First-principles data

Sn4Se3S5 (Cm) / PBE+D3(BJ) / calculated min. direct gap 0.995 eV [lab value: SnS1.25Se0.75 (alloy, P-3m1): optical gap 1.71 eV (300 K, piezoreflectance)]
Ga3Al2P5 (R3m) / PBE / lowest zone-centre optic mode frequency (negative when imaginary) 57.05 1/cm
intermetallic PdNi₂ (C2/c) / PBE / net magnetization 0.56 Bohr magnetons per atom
Ag3Cu3SnBi (Pmm2) / PBEsol / E_f 0.10 eV per atom
AlBNP (P-6m2) / LDA (remark: without LO-TO splitting) / ω_max(Γ) 1048 1/cm
niobium iridium phosphide Nb₄Ir₃P₈ (P-4m2) / PBE / V/N 15.4 Å³ per atom
TiSiO4 (Cmmm), -1% uniaxial strain along [001] / rigid-ion Morse (force field) / strain energy 1.064 meV per atom / tension-positive uniaxial stress -3.663 GPa
LiNbO3-type MgSnO₃, -2% axial strain in the [0001] direction / rigid-ion Morse (force field) (remark: without LO-TO splitting) / ω_max(Γ) 808 1/cm
ScBN2 (P3m1) / PBE / orientationally averaged effective hole mass (harmonic average) 1.136 m₀
WMoTe4 (P21/m) / rVV10 / minimum distance from Te to its nearest neighbors 2.743 Å / maximum first-shell bond length around tellurium 2.883 Å
lithium niobium oxide LiNbO₃ (Cmcm) / PBE / calculated min. direct gap 3.400 eV [lab value: LiNbO3 (R3c): smallest direct gap 3.9 eV (single crystal, 298 K, direct transition)]
LiBiO3 (C2/c) / PBE0@PBE / calculated E_g 2.81 eV [lab value: LiBiO3 (Pccn): optical gap 1.7 eV (diffuse reflectance)]
intermetallic AgIn (P-6m2), -2% biaxial strain parallel to (11-20) / MACE-MPA-0 (machine-learned potential) / V/N 21.0 Å³ per atom
HfSiC2 (P63mc) / PBE0@PBE / calculated min. direct gap 2.518 eV
TlGaSSe (P3m1), +2.25% biaxial strain parallel to (0001) / GW (G₀W₀@PBE) (remark: doubtful: the step to a band edge, which was taken from another method's bands, may not hold here) / calculated E_g 0.00 eV
AgCrSeTe (R3m), at a pressure of 8 GPa / PBEsol / DOS near E_F (about ±0.2 eV) 0.429 states/eV per atom / ⟨v_F⟩ 3.171 10⁵ m/s / spin polarization near the Fermi level 45.56 % / highest spin magnetic moment among all atomic sites 2.847 μB